Simulation summary

trigonal CsY₂Si₂Te₂ [P3̄m1, #164], (101̄0) facet by r2SCAN => work function φ 3.34 eV
CsBeAlTe2Se [C2221] by r²SCAN+rVV10 => formation energy -0.88 eV atom⁻¹
orthorhombic Hf₂GeSi₃ [Amm2, #38] by r2SCAN => formation energy -0.53 eV atom⁻¹
monoclinic Ag₂In₂GeSe₆ [Cc, #9] by HSE06 => calculated lowest direct bandgap 1.36 eV, calculated SOC-corrected band gap 1.34 eV [measured: band gap = 1.62 eV (100 K, optical absorption edge), optical gap = 1.55 eV (single crystal, 300 K, at fixed absorption level 300 cm-1, optical transmission)]
triclinic Ag₂Hg₂SiSeS₄ [P1, #1] by r2SCAN => ρ 5.97 g/cm^3, ΔE vs. competing phases 44 meV per atom, cohesive energy 2.91 eV atom⁻¹
tetragonal Nb₅Se₂S₂ [P4₂/n, #86], (100) facet by r2SCAN => work function φ 3.90 eV
monoclinic Ba₂PbWO₆ [C2/m, #12], (011) facet by r2SCAN (remark: perhaps lowered by a distortion) => surface energy 0.44 J m⁻²
rhombohedral RbBa₂Ca₂H₉ [R3̄m, #166], (101̄1) facet by r²SCAN+rVV10 => surface energy 0.50 J m⁻²
rhombohedral Sr₃Ag₉S₈ [R3m, #160] by r2SCAN => magnetic moment per atom 0.00 μB per atom
tetragonal LiLuY₂Al₂Hf₂O₁₂ [I4̄2d, #122] by HSEsol => calculated lowest direct bandgap 6.49 eV, ρ 6.88 g/cm^3, ΔE vs. competing phases 40 meV per atom
monoclinic Sr₁₆PdSn₇O₃₂ [P2/m, #10] by r²SCANh => ρ 5.78 g/cm^3
LiLa2CoO6 [P21/c] by r2SCAN => volume 11.1 A^3/atom
Ni5Pt3O12 [P1] by r2SCAN => formation energy -0.87 eV atom⁻¹
trigonal NaLiPbPt₂Ir₄B₇N₇Te₁₂ [P3, #143] by r²SCAN+rVV10 => volume 19.8 A^3/atom
orthorhombic Mg₃In₂AlP₃Se₂S [Pmn2₁, #31] by a search for surface states (r²SCAN+rVV10) (remark: may differ on a face or cut of like energy) => calculated extent of unoccupied surface states into the band gap 0.00 eV, calculated band gap narrowing due to occupied surface states 0.01 eV, calculated total extent of surface states into the band gap 0.01 eV
orthorhombic SrHfO₃ [Pnma, #62], O monovacancy by the study of a defect in DD-RSH-CAM (with r²SCAN+rVV10's lattice and size correction) => anion-vacancy donor transition level below E_C calculated with DD-RSH-CAM 1.88 eV, distance of the deepest charge transition level from the closer band edge, calculated with DD-RSH-CAM 2.79 eV